{"formula": "Mg2RhAl3", "sg": "#166", "case": "external pressure of 10 GPa", "xc": "r2SCAN+SOC", "electronic DOS in a window of about ±0.2 eV centered on the Fermi energy [states/eV per atom]": 0.287}
{"formula": "SrPd5Ge2", "sg": "Immm", "case": "at 12 GPa", "xc": "optB86b-vdW", "electronic DOS in a window of about ±0.2 eV centered on the Fermi energy [states/eV per atom]": 0.376}
{"formula": "CaCu6Si2", "sg": "#123", "xc": "LAK", "electronic DOS in a window of about ±0.2 eV centered on the Fermi energy [states/eV per atom]": 0.265}
{"formula": "V2Al", "sg": "#139", "xc": "PBEsol", "electronic DOS in a window of about ±0.2 eV centered on the Fermi energy [states/eV per atom]": 0.899, "mean Fermi velocity ⟨v_F⟩ [10⁵ m/s]": 2.881, "G_H [GPa]": 97.51, "VRH-averaged elastic modulus E [GPa]": 243.0, "second-order elastic constant C11 [GPa]": 253.9, "second-order elastic constant C12 [GPa]": 138.7}
{"formula": "In3As2Sb", "sg": "#164", "case": "uniaxial [0001] strain of +2.4%, laterally clamped", "xc": "PBEsol", "electronic DOS in a window of about ±0.2 eV centered on the Fermi energy [states/eV per atom]": 0.490, "strain energy [meV per atom]": 3.611, "uniaxial stress (+ tensile, − compressive) [GPa]": 1.981}
{"formula": "AlB2-type titanium diboride", "xc": "HSE06", "electronic DOS in a window of about ±0.2 eV centered on the Fermi energy [states/eV per atom]": 0.109, "G_H [GPa]": 284.6, "VRH-averaged elastic modulus E [GPa]": 634.0, "second-order elastic constant C11 [GPa]": 716.1, "second-order elastic constant C12 [GPa]": 67.52, "second-order elastic constant C13 [GPa]": 102.9, "observed": "shear modulus = 230 GPa (300 K), Young's modulus = 570 GPa (ceramic, 298 K), C11 = 654.5 GPa (single crystal, 300 K, rectangular parallelepiped resonance), C12 = 48 GPa (single crystal, dynamic resonance), C13 = 99 GPa (hexagonal)"}
{"formula": "IrGe", "sg": "#62", "xc": "vdW-DF2", "electronic DOS in a window of about ±0.2 eV centered on the Fermi energy [states/eV per atom]": 0.485, "G_H [GPa]": 52.29, "VRH-averaged elastic modulus E [GPa]": 136.0, "Poisson's ratio from the Hill-averaged bulk and shear moduli": 0.300, "longitudinal wave speed c_L in a polycrystal [km/s]": 3.873, "v_t (polycrystal) [km/s]": 2.069}
{"formula": "AgSnBi2Te4", "sg": "P2/m", "case": "at 8 GPa", "xc": "LAK", "electronic DOS in a window of about ±0.2 eV centered on the Fermi energy [states/eV per atom]": 0.378}